We ran DFT-HSE06 on the (112̄0) surface plane of Al2 N1 P1 (P3m1) (5.2 Å film) and found that its calculated band gap is 2.36 eV.

When ordered Al₀.₈₇₅Ga₀.₁₂₅Te₀.₃₇₅Se₀.₃₇₅S₀.₂₅ (Pm) is calculated with PBE+D4, the calculated band gap is 1.06 eV.

We ran HSE06@PBE on a 2D sheet of α-MgCl₂ (R3̄m) (3 layers) and found that its calculated band gap is 7.18 eV. Measurements on bulk MgCl2 (R-3m) find a band gap of 9.2 eV.

We ran GLLB-SC on Bi1 Sb3 Se1 Te5 (Cm) and found that its calculated band gap is 0.15 eV.

When a 2D sheet of Bi1 S4 Sb3 Se2 is calculated with HSE06@PBE, the calculated band gap is 1.26 eV.

We ran HSE06@PBE on lonsdaleite (C) (P6₃/mmc) and found that its calculated band gap is 4.35 eV. In experiments on C (phase not stated), the band gap is 5.2 eV.

We ran DFT (LDA) on the (010) surface of ZrMoIr2Si2 (Pmc21) (7.2 Å film) and found that its calculated band gap is 0.00 eV.

When In1 N3 Sc2 (I4/mmm) is calculated with DFT-HSE06, the calculated band gap is 1.51 eV.

When O4 Sc1 Ta1 (C2/c) is calculated with HSE03, the calculated band gap is 5.13 eV.

We ran r²SCAN+rVV10+SOC on a 2D sheet of Ga1 In1 N1 Sb1 (Cm) (1 layer) and found that its calculated band gap is 0.00 eV.

We ran PBE0@PBE on the (010) surface plane of Cd2 Se1 Te2 Zn1 (Imm2) (6.5 Å film) and found that its calculated band gap is 2.68 eV.

When ordered Ga₀.₂Al₀.₈As₀.₆Sb₀.₄ (R3m) is calculated with DFT-HSE06, the calculated band gap is 0.87 eV.

When the (0001) surface of ω-Zr (P6/mmm) (14.5 Å film) is calculated with DFT-PBEsol, the calculated band gap is 0.00 eV. Measurements on bulk Zr (ω, P6/mmm) find a band gap of 0 eV (a metal, no gap).

We ran DFT-PBE on a 2D sheet of Bi3 Sb1 Se6 and found that its calculated band gap is 0.75 eV.

When Bi2 Ge1 Te4 (R3̄m) is calculated with LDA (VWN), the calculated band gap is 0.50 eV. When Bi2 Ge1 Te4 (R-3m) is measured, the band gap is 0.18 eV.

When Cs2 Cu1 Nb1 Se4 (Fddd) is calculated with DFT-PBE, the calculated band gap is 1.69 eV.

When a 2D sheet of In1 Te1 (P6₃/mmc) (3 layers) is calculated with PBE+D2, the calculated band gap is 0.68 eV. Experimentally, In1 Te1 (P63/mmc) has a band gap of 1.8 eV (film, 2 layers, scanning tunnelling spectroscopy).

When Nb1 Se1 Te1 (P6₃mc) is calculated with rev-vdW-DF2, the calculated band gap is 0.00 eV.

When ordered SnS₁.₂₅Te₀.₇₅ (R3m) is calculated with DFT-HSE06, the calculated band gap is 0.00 eV.

We ran PBE+D3(BJ) on the (010) surface plane of Bi1 Br1 Cd1 O2 (P2₁/m) (6.3 Å film) and found that its calculated band gap is 2.94 eV. Experiment gives Bi1 Br1 Cd1 O2 (alloy, I4/mmm) a band gap of 2.76 eV (nanostructure, diffuse reflectance).

When the (11-20) surface of SiGe (R-3m) (3.9 Å film, hydrogen-capped) is calculated with DFT-PBEsol, the calculated band gap is 2.05 eV. Measurements on Si0.5Ge0.5 (alloy, amorphous) find an optical gap of 1.45 eV (film, hydrogenated a-Si,Ge:H, about 50 at.% Ge, glow discharge, Tauc plot).

When LiC (Immm) is calculated with DFT-PBE, the calculated band gap is 3.26 eV.

We ran DFT-PBEsol on the (112̄0) surface plane of Ba1 H6 Pb1 (R3̄m) (7.2 Å film) and found that its calculated band gap is 0.45 eV.

When Na2 O3 Se1 (P321) is calculated with HSE06@PBE, the calculated band gap is 5.41 eV.